Computed values

| Crystal | Space group | Case | Method | Remark | Result | expt. |
|---|---|---|---|---|---|---|
| B3 ZnO | - | - | PET-MAD-S 1.6+D3(BJ) (machine-learned potential) | - | cell volume per atom 11.7 A^3/atom | ZnO (P63mc): volume 11.90 Å³/atom (293 K, diffraction) |
| BaSrHf2O6 | P4/mmm | P4/mmm order with 33% unlike pairs | r2SCAN meta-GGA | - | cell volume per atom 14.1 A^3/atom | - |
| Al1 Ga2 Sb3 | Cm | - | PBE0@PBE | - | computed lowest direct band-gap energy E_dir 1.195 eV | - |
| Sn2FeNbO6 | P4/mmm | - | DFT (PBEsol) | - | average nearest-neighbor distance ⟨d_NN⟩ 2.082 Å; a-axis lattice constant 3.937 Å; unit-cell edge length c 7.839 Å; mean distance between the tin site and the 12 closest atoms 2.789 Å | - |
| HfHgGa | P-6m2 | - | DFT (PBE) | - | cell volume per atom 19.5 A^3/atom | - |
| Co3 Fe2 Pd3 | R3̄m | - | SevenNet-0 (machine-learned potential) | - | G_VRH 32.85 GPa; Young's modulus E in the Hill approximation 93.14 GPa; elastic tensor component C11 269.0 GPa; elastic tensor component C12 169.1 GPa; elastic tensor component C13 133.7 GPa; elastic tensor component C33 286.5 GPa | - |
| Ba2ZrTiO6 | P4/mmm | - | DFT (PBEsol) | - | volumetric mass density 6.213 g/cm3; average nearest-neighbor distance ⟨d_NN⟩ 2.169 Å; a-axis lattice constant 4.096 Å; unit-cell edge length c 8.121 Å; mean distance between the barium site and the 12 closest atoms 2.888 Å | - |
| O6 Sc1 Sn2 Ta1 | P4/mmm | - | DFT (PBEsol) | doubtful | hole eff. mass (directional harmonic avg.) 0.394 m0 | - |